DFT results

At the r2SCAN level, CuMgVO4 (space group Cmcm) shows a net magnetization of 0.00 Bohr magnetons per atom.
At the r2SCAN+rVV10 level, O3SiZn ilmenite (remark: without LO-TO splitting) shows a highest optical phonon frequency at Γ of 799 cm-1.
According to r2SCAN+rVV10, YCu3Te3 (space group R-3) has a density ρ of 6.72 g/cm³, an energy relative to competing phases of 45 meV atom⁻¹ and an atomization energy per atom of 4.06 eV per atom. As measured, YCu3Te3 (trigonal, P-3) has a density of 6.3 g/cm³ (X-ray).
At the r2SCAN level, Mo3P2Ru (space group Pmc2_1, No. 26) shows a volume per atom of 14.0 Å3/atom.
At the r2SCAN level, Na3O12PSi2Ti2 (space group Cc, No. 9) shows an incompressibility of 109 GPa.
At the DD-r2SCANH with spin-orbit coupling level, CaN3W (space group P1, No. 1) shows a theoretical VBM–CBM gap of 1.90 eV.
According to PBEsol, CaNi2Si2 (space group I4/mmm, No. 139) has a volume per atom of 14.9 Å3/atom.
At the r2SCAN level, β-B2O3 shows an ε_inf of 2.89, a lowest Γ-point optical vibrational wavenumber of 289 cm-1, a top of the phonon spectrum at Γ with the LO–TO correction applied of 1537 cm-1 and a mean wavenumber of the polar vibrational modes of 785 cm-1.
At the HSE06+D3 level, ClNO2Rb2 (space group Cm, No. 8) shows a theoretical VBM–CBM gap of 4.67 eV.
According to PBEsol, orthorhombic CaMoO3 (wavelength: 633, thickness: 10) has a polarised reflectance contrast ΔR at 633 nm of 9 points, an average 400–700 nm optical absorption per particle volume for a small spherical nanoparticle in water of 28.4 μm² per μm³, an average 700–1350 nm optical absorption per particle volume for a small spherical nanoparticle in water of 19.8 μm² per μm³ and an imaginary part of the interband dielectric function averaged over 800–2500 nm of 8.6.
According to r2SCAN, K4Nb3O12Sb (space group R3m, No. 160) has a density ρ of 4.87 g/cm³, an energy relative to competing phases of 6 meV atom⁻¹ and an atomization energy per atom of 5.49 eV per atom.
According to r2SCAN, Sr2CdWO6 (space group P21/c) (remark: without LO-TO splitting) has a highest optical phonon frequency at Γ of 816 cm-1. In the lab, Sr2CdWO6 (P21/c) shows a highest zone-centre phonon of 824 cm⁻¹ (powder, Raman).
At the rev-vdW-DF2 level, AlScSe3 (space group Pm, No. 6) shows a net magnetization of 0.00 Bohr magnetons per atom.
According to r2SCAN, elpasolite Cs2F6LaNa has a net magnetization of 0.00 Bohr magnetons per atom.
According to r2SCAN, CdF6GaLi (space group P-31c, No. 163) has a net magnetization of 0.00 Bohr magnetons per atom.
At the r2SCAN level, O4Sr2Ti (space group P4/mmm, No. 123) shows a net magnetization of 0.00 Bohr magnetons per atom.